{"compound": "hexagonal Mo1 S4 W1", "space_group": "No. 187", "system": "-2% strain applied along the [11-20] axis", "method": "optB88-vdW", "volume [Å^3/atom]": 18.2}
{"compound": "orthorhombic Cl1 Nd1 O1", "space_group": "No. 67", "method": "PBE", "remark": "doubtful", "electron effective mass [m₀]": 7.94}
{"compound": "hexagonal Ge3 N8 Si3", "space_group": "No. 174", "method": "PET-OMAD-S+D3(BJ) (machine-learned potential)", "E_form [eV/atom]": -0.79}
{"compound": "trigonal Pb2 S2 Se1 Zn1", "space_group": "No. 164", "method": "RPBE", "remark": "doubtful", "density of states within about 0.2 eV of the Fermi energy [states/eV per atom]": 0.017}
{"compound": "orthorhombic As1 Ca1 Na1 O4", "space_group": "No. 62", "system": "biaxial ε∥ = +3%, (001) plane", "method": "PBE", "volume [Å^3/atom]": 15.4, "expt.": "unstrained As1 Ca1 Na1 O4 (Pnma): volume = 14.32 Å³/atom (173 K, diffraction)"}
{"compound": "cubic Cs1 I1", "space_group": "No. 225", "system": "biaxial ε∥ = -3%, (001) plane", "method": "PBEsol", "volumetric mass density [g/cm^3]": 4.080, "mean nearest-neighbour distance [Å]": 3.708, "minimum first-shell distance around Cs [Å]": 3.708, "distance from cesium to the furthest atom in its first coordination sphere [Å]": 3.846, "strain along the (001) plane normal [%]": 0.636, "expt.": "unstrained Cs1 I1 (Pm-3m): density = 4.526 g/cm³"}
{"compound": "ZrWMo", "space_group": "Imma", "system": "+0.5% biaxial strain in the (001) plane", "method": "LDA (VWN)", "calculated band-gap energy [eV]": 0.00}
{"compound": "rocksalt NaBr", "space_group": "No. 225", "method": "LDA", "direction-averaged hole mass mh (harmonic mean) [m₀]": 0.854, "Voigt–Reuss–Hill shear modulus [GPa]": 14.20, "isotropic Young's modulus in the Voigt–Reuss–Hill (VRH) scheme [GPa]": 36.18, "elastic constant C11 [GPa]": 57.84, "elastic constant C12 [GPa]": 11.08, "expt.": "shear modulus = 11.6 GPa, Young's modulus = 28 GPa (cubic, polycrystal, 293 K), C11 = 39.7 GPa (cubic, single crystal, 300 K), C12 = 9.7 GPa (rock-salt, single crystal, 293 K)"}
{"compound": "CrReS6", "space_group": "P4/m", "system": "on the lattice of MoReS6", "method": "PBEsol", "remark": "doubtful", "mean nearest-neighbour distance [Å]": 2.212, "average distance from the Cr site to its 6 nearest neighbors [Å]": 2.300}
{"compound": "hexagonal C1 O2", "space_group": "No. 180", "method": "LDA", "ΔE relative to P41212 [meV atom⁻¹]": 245.2}
{"compound": "orthorhombic Co1 Ru2 Si6", "space_group": "No. 71", "system": "in the unit cell of CoNi2Si6", "method": "LDA", "density of states within about 0.2 eV of the Fermi energy [states/eV per atom]": 0.315}
{"compound": "orthorhombic NiGe", "space_group": "No. 62", "system": "uniaxial [100] strain of +2.4%, laterally clamped", "method": "MACE-MPA-0 (machine-learned potential)", "energy difference ΔE with respect to the unstrained lattice [meV atom⁻¹]": 4.656, "uniaxial stress σ (positive in tension) [GPa]": 4.405}
{"compound": "NiAl2F9", "space_group": "Cmcm", "method": "PBE+U", "largest on-site spin moment [μ_B]": 2.350}
{"compound": "cubic Bi1 Na3 Se4", "space_group": "No. 217", "method": "PET-OMAD-S (machine-learned potential)", "E_form [eV/atom]": -0.63}
{"compound": "orthorhombic Al6 As6 In1 P1", "space_group": "No. 44", "method": "GFN1-xTB (tight binding)", "volume [Å^3/atom]": 22.2}
{"compound": "Ge4Si", "space_group": "C2/m", "method": "PBEsol", "E_form [eV/atom]": 0.01}
{"compound": "rhombohedral Cd1 Cl2", "space_group": "No. 166", "system": "-1.5% strain applied along the [1-100] axis", "method": "HSE06@PBE", "calculated band-gap energy [eV]": 4.75, "expt.": "unstrained Cd1 Cl2 (R-3m): band gap = 6.4 eV (single crystal, near-normal-incidence reflectance)"}
{"compound": "trigonal Mg4 Se1 Te3", "space_group": "No. 156", "system": "biaxial ε∥ = -1%, (0001) plane", "method": "LDA", "volume [Å^3/atom]": 30.3}
{"compound": "trigonal Ag4 Li2 Se3", "space_group": "No. 164", "method": "PBE+D3(BJ)", "volume [Å^3/atom]": 18.7}
{"compound": "Ni", "space_group": "Fm-3m", "method": "PBEsol", "remark": "doubtful", "volumetric mass density [g/cm^3]": 9.393, "expt.": "density = 8.9 g/cm³ (fibre)"}
{"compound": "trigonal Al2 Ga1 Sb3", "space_group": "No. 156", "method": "LDA", "Voigt–Reuss–Hill shear modulus [GPa]": 33.00, "isotropic Young's modulus in the Voigt–Reuss–Hill (VRH) scheme [GPa]": 82.86, "elastic constant C11 [GPa]": 106.0, "elastic constant C12 [GPa]": 34.75, "elastic constant C13 [GPa]": 28.60}
{"compound": "IrCo3", "space_group": "Pm-3m", "method": "AM05", "remark": "doubtful", "Fermi-surface average of vF [10⁵ m/s]": 2.962}
{"compound": "orthorhombic Cd1 Mg3 S4", "space_group": "No. 38", "method": "PBEsol", "electron effective mass [m₀]": 0.25}
{"compound": "orthorhombic Cd1 F3 H3 Si1", "space_group": "No. 47", "method": "PBEsol", "density of states within about 0.2 eV of the Fermi energy [states/eV per atom]": 0.090}
{"compound": "monoclinic Cd3 Hg1 Mg2 Te6", "space_group": "No. 8", "method": "PBE", "direction-averaged hole mass mh (harmonic mean) [m₀]": 0.206}
{"compound": "TiO2(B)", "space_group": "No. 12", "system": "+1.6% (001) biaxial strain, out-of-plane dimension fixed", "method": "PET-OMat-S (machine-learned potential)", "energy difference ΔE with respect to the unstrained lattice [meV atom⁻¹]": 8.112, "average in-plane stress (tensile positive) [GPa]": 6.370}
{"compound": "monoclinic Nb1 S4 Se4 Sn3", "space_group": "No. 6", "method": "PBE+D3(BJ)", "density of states within about 0.4 eV of the Fermi energy [states/eV per atom]": 0.323}
{"compound": "dhcp Al", "system": "P63/mmc before relaxation", "method": "PBE", "bulk modulus B0 [GPa]": 77, "expt.": "Al (phase not stated): bulk modulus = 77.733 GPa (single crystal, 148 K, isothermal, ultrasonic transit time)"}
{"compound": "rhombohedral Ag", "space_group": "No. 166", "method": "revPBE", "density of states within about 0.2 eV of the Fermi energy [states/eV per atom]": 0.271}
{"compound": "FeGeSi", "space_group": "Ima2", "system": "+1.8% shear strain between [001] and [100]", "method": "PBE", "mean nearest-neighbour distance [Å]": 2.448, "minimum first-shell distance around Ge [Å]": 2.481, "distance from germanium to the furthest atom in its first coordination sphere [Å]": 2.544}
{"compound": "Sn4C3Ge", "space_group": "P3m1", "system": "-0.75% biaxial strain in the (11-20) plane", "method": "PBEsol", "volume [Å^3/atom]": 18.3}
{"compound": "rhombohedral Li2 O6 Sb1 Ta1", "space_group": "No. 146", "method": "LDA", "calculated Eg^dir [eV]": 3.615}